Within AM05, GeSi9C2 (space group Cm) is found to have a density of states within about 0.4 eV of the Fermi level of 0.122 states/eV per atom.
Fe3Pt2 (space group No. 71) was studied in r2SCAN, where its density of states at the Fermi level equals 0.676 states/eV per atom, its spin polarisation near the Fermi level equals -60.92 % and its largest spin moment on one atom equals 3.205 μB.
Within GFN1-xTB (tight binding), BIn4P5 (space group No. 8) is found to have a lowest optical phonon at the zone centre (negative if imaginary) of -168.2 cm⁻¹.
Eu12Zn6Ge (space group Im-3) was studied in PBE+U, where its lattice constant a equals 10.82 Å.
Within PET-OMAD-S (machine-learned potential), ClH2In (space group No. 191) (remark: without LO-TO splitting) is found to have a highest zone-center phonon of 825 cm⁻¹.
CoFe2Mn (space group No. 187) was studied in PET-OMat-S (machine-learned potential), where its formation energy equals 0.04 eV per atom.
Within PBEsol, BMnV (space group No. 69) is found to have a formation energy of -0.54 eV per atom.
Within r2SCAN, O6PbSrTi2 (space group No. 123) (+2.4% (001) biaxial strain) (remark: doubtful) is found to have a hole mass (harmonic mean over directions) of 1.706 m_e.
Ir3La (space group No. 166) (under 4 GPa pressure) was studied in PBEsol, where its density of states within about 0.4 eV of the Fermi level equals 0.880 states/eV per atom.
Ge2Ni3PtSi2 (space group No. 99) (-2% (001) biaxial strain) was studied in rVV10, where its density of states within about 0.2 eV of the Fermi level equals 0.324 states/eV per atom.
Within PBEsol, HfN2Ti (space group No. 123) (uniaxial [110] strain of +1.6%) is found to have a volume of 10.6 Å³ per atom.
Within WC, Pb3STe2 (space group No. 164) is found to have a shear modulus (Hill average) of 28.52 GPa, a Young's modulus (Hill average) of 71.99 GPa, an elastic constant C11 of 87.51 GPa, an elastic constant C12 of 25.62 GPa and an elastic constant C13 of 39.61 GPa.
HfO8Sn3 (space group No. 6) (uniaxial [100] strain of -1.6%) was studied in PBE, where its calculated smallest direct gap equals 2.270 eV.
Within PBE, CGe2Si2Sn (space group No. 156) is found to have a formation energy of 0.29 eV per atom.
Within PBE, HfVO4 (space group I-4m2) is found to have a formation energy of -2.89 eV per atom.
When InAs (P63mc) is measured, the highest zone-centre phonon is 217.2 cm⁻¹ (nanostructure, 78 K, Raman scattering). Within PBE, WZ indium monoarsenide (-4.5% (0001) biaxial strain) (remark: without LO-TO splitting) is found to have a highest zone-center phonon of 219 cm⁻¹.
Ge2SSe3Sn2 (space group No. 6) ([100] axis strained by +2.4%, remaining dimensions unchanged) was studied in PBEsol0 (remark: doubtful: the k-points may have missed a band edge, or a crossing of bands), where its calculated band gap equals 1.85 eV.
Within PBEsol, AsIn3NP (space group No. 156) is found to have a lowest optical phonon at the zone centre (negative if imaginary) of 36.97 cm⁻¹.
Co4HoSi4Tb2 (space group No. 71) was studied in PBE, where its lattice constant a equals 4.003 Å, its lattice constant b equals 6.575 Å and its lattice constant c equals 13.21 Å.
Measurements on Cd4SiS6 (Cc) find a = 12.31, b = 7.041, c = 12.336 Å (diffraction structure determination, on the paper's own axes) and a density of 4.446 g/cm³ (monoclinic, calculated from lattice parameters). Cd4SiS6 (space group Cc) was studied in PBEsol, where its lattice constant a equals 12.28 Å, its lattice constant b equals 7.021 Å, its lattice constant c equals 12.29 Å, its density equals 4.484 g/cm³, its mean distance to the nearest neighbour equals 2.338 Å and its β of the conventional cell equals 110.4 °.
TaZr (space group No. 164) was studied in EAM (force field) (remark: doubtful: it relaxed to a cell whose proportions differ from the given one's by over 8%; without LO-TO splitting), where its highest zone-center phonon equals 178 cm⁻¹.
Within MACE-MPA-0 (machine-learned potential), Bi2SSeTe (space group No. 11) (remark: doubtful: it includes the strain energy of another functional's geometry) is found to have an energy relative to the R3m order with 100% unlike pairs of 3.913 meV/atom.
Within PET-MAD-S 1.6 (machine-learned potential), Cd2Te3Zn (space group No. 44) (-1% (010) biaxial strain) is found to have a volume of 32.4 Å³ per atom.
Na3Cl2F (space group I4/mmm) (on the lattice of Ag3Cl2F) was studied in PBEsol, where its calculated smallest direct gap equals 4.981 eV.